Simulation summary

r2SCAN predicts that M'-O4TaY (P2/c) has a modulus of rigidity of 76 GPa and a Young's modulus (Y) of 197 GPa. Experimentally, O4TaY (P2/c) has a Young's modulus of 182 GPa (film, nanoindentation). r2SCAN predicts that Mg3N3Y (P6_3/mmc) has an atomic volume of 13.1 Å³/atom. r2SCAN+rVV10 predicts that MoS4W (P-6) has a magnetization M of 0.00 μB/atom. HSE06 gives Be2Ga2O7Sn (Cmc2_1) a formation energy of -2.10 eV atom⁻¹. r2SCAN predicts that Na5Ca2N (R-3m) has a K_0 of 15 GPa. r2SCAN gives VFeSb (F-43m) a formation energy of -0.11 eV atom⁻¹. r2SCAN gives Sc4N3 (C2/m) an atomic volume of 13.2 Å³/atom. r2SCAN predicts that the (121) surface plane of Ga4Te9Tl2 (P4/m) has a specific surface energy of 0.23 J/m2. Boltzmann equation in PET-MAD, on a structure that the potential relaxed and DFT didn't gives C33Si31 (P-43m) (temperature: 300) an isotropic average of the lattice thermal conductivity κ_l at room temperature from MLP-based BTE calculations of 262.92 W/mK, a highest principal lattice thermal conductivity at room temperature from the Peierls–Boltzmann equation with a machine-learned force field of 262.92 W/mK, a smallest eigenvalue of κ_lat (ML potential, phonon BTE, T = 300 K) of 262.92 W/mK, a max-to-min anisotropy ratio of the phonon thermal conductivity at room temperature from BTE calculations with a machine-learned force field of 1.00, an isotropic average of κ_l at room temperature in the absence of isotopic disorder (MLFF-based Boltzmann transport calculation) of 280.36 W/mK and a mean ratio of phonon linewidth to phonon frequency at room temperature from the Boltzmann equation with MLIP force constants of 0.17 %. r2SCAN, with independent particles predicts that Zr2TiO3 (P-6) (gap: HSE06, wavelength: 365, period: 100, width: 30, height: 150) has a 365 nm refractive index (RI) of the film of 2.05 and an imaginary part of the film's refractive index at 365 nm of 2.32. r2SCAN gives Be3P4SeSn2 (I-4m2) a formation energy of -0.41 eV atom⁻¹. Boltzmann transport at a constant relaxation time (r2SCAN's bands fitted to HSE06's, with spin-orbit coupling) predicts that PtSSe (P3m1) (temperature: 600, bands: hse06, doping: 20) has a constant-relaxation-time thermoelectric power for 10²⁰ electrons/cm³ at 600 K of -280 μV K⁻¹, a conductivity effective mass at an electron concentration of 10²⁰ cm⁻³ and 600 K of 0.40 m_e, a complexity factor (n-type, 10²⁰ carriers/cm³, 600 K) of 11.2, a peak thermoelectric power factor (PF) for electrons at 600 K with a constant relaxation time of 10 fs of 118.7 μW/(cm K²), an n-type PF_max (best axis, 600 K, τ = 10 fs) of 121.0 μW/(cm K²) and an n-type PF_best/PF_worst at 600 K and the optimal doping for the best axis of 1.1. r2SCAN gives Co3O6Rh (R3) a magnetization M of 0.00 μB/atom. r2SCAN gives ZnB2Se4 (I-4) an atomic volume of 18.7 Å³/atom. r2SCAN gives Rb6GaP2 (Ibam) (remark: the magnetic order is undecided) a largest local moment of 0.01 μB, a μ_0M_s of 0.01 T and a spin polarization ratio at the Fermi energy (absolute value) of 21 %. r2SCAN gives the (0001) surface plane of Zn(OH)2·H2O (P31c) a specific surface energy of 0.36 J/m2. phonons alone in r2SCAN, at 300 K predicts that B2NbSZr (P3m1) (spin-orbit: if heavy) has a phonon contribution to the electrical resistivity at room temperature at the r2SCAN level, with any spin-orbit coupling (SOC) correction included of 19.30 micro-ohm cm and an electron mean free path λ at room temperature (r2SCAN, with any SOC correction) of 6.5 nm. r2SCAN gives V2Co3Sn2 (P-4m2) an atomic volume of 14.5 Å³/atom. r2SCAN predicts that Al4Co2O9 (P-3c1) (temperature: 300) has a largest eigenvalue of κ_lat (r2SCAN, phonon BTE, T = 300 K) of 34.18 W/mK, an isotope-pure κ_ph at room temperature, averaged over directions (BTE, r2SCAN) of 34.17 W/mK, a four-phonon contribution to the total scattering rate of heat-carrying phonons at room temperature (BTE, r2SCAN) of 2.0 %, a mean free path above which phonons carry half of the heat at room temperature (Boltzmann transport, r²SCAN) of 87.9 nm, a κ_ph,a (300 K, r2SCAN BTE) of 33.65 W/mK and a lattice thermal conductivity along the b axis at room temperature (BTE, r2SCAN) of 33.65 W/mK. r2SCAN predicts that Na2In3Ge3 (P63cm) has an atomic volume of 24.3 Å³/atom. r2SCAN predicts that TlCaTiNbO6 (R3) has an atomic volume of 12.7 Å³/atom. r2SCAN predicts that B4BeSiZr3 (P-6) has an atomic volume of 11.6 Å³/atom. HSE06+D3 predicts that BF7S (P23) has a magnetization M of 0.00 μB/atom. PBEsol predicts that LiAuGe (P63/mmc) has an atomic volume of 16.3 Å³/atom. r2SCAN0 predicts that HgO5Si2 (P-1) has a formation energy of -2.39 eV atom⁻¹. r2SCANh gives Sr4Mg3Zn5N8 (P3m1) a theoretical E_gap of 2.01 eV. r2SCANh gives AlNOZn (I4_1md) a high-frequency dielectric constant ε_∞ of 4.56, a lowest zone-center optical phonon frequency of 156 cm-1 and a maximum zone-center phonon frequency with LO-TO splitting of 790 cm-1. r2SCAN+rVV10 gives As2SiZn (I2_12_12_1) a modulus of rigidity of 49 GPa and a Young's modulus (Y) of 121 GPa. r2SCAN gives Ta2WMo3 (Amm2) a D_calc of 14.12 g/cm3, a formation energy ΔE_cp relative to the most competing phases of 6 meV per atom, an E_coh of 6.94 eV atom⁻¹ and an electronic DOS g(E_F) of 0.37 per eV per atom. r2SCAN predicts that Cu2Li3Zn4 (P-3m1) has a D_calc of 5.81 g/cm3, a formation energy ΔE_cp relative to the most competing phases of 3 meV per atom, an E_coh of 2.22 eV atom⁻¹ and an electronic DOS g(E_F) of 0.27 per eV per atom. r2SCAN predicts that AlB2-type B2Y (P6/mmm) has a formation energy of -0.63 eV atom⁻¹. r2SCAN predicts that C2Si2Zn (R3m) has a formation energy of 0.00 eV atom⁻¹.